Crystal	Symmetry	Theory	Remark	Energy of formation [eV/atom]	observed
FeSi-type PdGa	-	DFT-PBEsol	-	-0.70	formation enthalpy -143.2 kJ/mol (powder, direct synthesis calorimetry)
wurtzite AlN	P63mc	revTPSS	-	-1.44	formation enthalpy -318 kJ/mol (hexagonal, 298 K)
In1 La4 S9 Sb1	P4_12_12, No. 92	DFT-r2SCAN	-	-1.88	-
LiBaB9O15	R-3c	rVV10	-	-2.63	-
alpha-cesium chloride	-	DFT-PBE	-	-1.96	formation enthalpy -443.04 kJ/mol (298 K)
aluminum arsenide	-	DFT-PBE	-	-0.49	formation enthalpy -27 kcal/mol
Sc5 Si3	P6_3/mcm, No. 193	optB88-vdW	-	-0.78	formation enthalpy -719.1 kJ/mol (solute-solvent drop calorimetry at 1473 K)
PbCl2-type barium bromide	-	vdW-DF2	-	-2.39	formation enthalpy -180.4 kcal/mol (298 K)
Hf3Ge2	P4/mbm	BLYP	-	-0.52	-
Ag1 Ge1 Yb1	P-62m, No. 189	BLYP	-	-0.44	-
LiTi2O4 spinel	-	BLYP	-	-3.00	-
thio-LISICON Li4GeS4	-	DFT-r2SCAN	-	-1.21	-
perovskite KNiF3	Pm-3m	MS2	-	-2.40	-
dicobalt silicide	Pnma, No. 62	AM05	-	-0.57	formation enthalpy -115.9 kJ/mol (298 K)
Hf1 In1 Pd2	Fm-3m, No. 225	r²SCAN+rVV10, corrected for spin-orbit coupling	-	-0.75	-
AlB2-type MgB2	P6/mmm	MACE-MPA-0 (a learned potential that was trained on PBE), at its own relaxed structure and not DFT's	-	-0.14	formation enthalpy -51.5 kJ/mol (calorimetry)
L21 Pd2TiIn	-	r²SCAN0	-	-0.76	-
Ga1 Pd2	Pnma, No. 62	MACE-MPA-0 (a learned potential that was trained on PBE), at its own relaxed structure and not DFT's	-	-0.64	formation enthalpy -193 kJ/mol (give or take 0.021, by high-temperature direct synthesis calorimetry)
ZrAu2	I4/mmm	HSEsol	-	-0.64	-
zinc(II) oxide	-	DFT-PBE	-	-1.42	formation enthalpy -348.3 kJ/mol (zincite, 298 K)
La2Zr2O7	Fd-3m	revPBE	-	-3.34	formation enthalpy -4102 kJ/mol, or -3.865 eV/atom (powder, 298 K, high-temperature oxide melt drop solution calorimetry)
U3Si	I4/mcm	DFT-PBEsol	-	-0.24	formation enthalpy -100 kJ/mol, or -0.27 eV/atom (fluorine bomb calorimetry)
chalcopyrite AgFeSe2	-	vdW-DF3-opt2	-	-0.12	-
delafossite copper(I) aluminate	R-3m, No. 166	revPBE+D3	-	-1.97	-
Ba6Al4(B6O13)(B6O14)(BO3)2	P-1	rVV10	-	-2.89	-
ε-iron monosilicide	P2_13, No. 198	HSEsol	-	-0.19	formation enthalpy -76.9 kJ/mol (298 K)
rutile-type iridium dioxide	-	RPBE	-	-0.62	formation enthalpy -58 kcal/mol (298 K)
orthorhombic zinc silicon nitride	-	DFT-r2SCAN	-	-0.97	-
FeSi-type RuGe	-	optB86b-vdW	-	-0.26	-
In1 P2 Se6 Tl1	P-1, No. 2	HSE06+D3	D3 may have made this false	-0.35	-
double perovskite lanthanum magnesium titanate	-	HSEsol	-	-3.50	-
K1 P3 Si2	C2/c, No. 15	B3LYP	-	-0.43	-